First-principles data

Experimentally, Ba2Ta15O32 (R-3) has a volume of 12.61 Å³/atom (diffraction). Calculations on rhombohedral Ba2Ta15O32 (R-3) with r2SCANh yield a volume per atom of 12.7 Å³/atom. With r2SCAN, we obtain for orthorhombic TaNbAuN (Cmcm) a volume per atom of 14.2 Å³/atom. With r2SCAN, we obtain for triclinic La2Mo6S9 (P-1) a magnetic moment of 0.00 μB per atom. Calculations on rhombohedral KNa11Rh6F36 (R3) with r2SCAN yield a ΔEf of -2.36 eV/atom.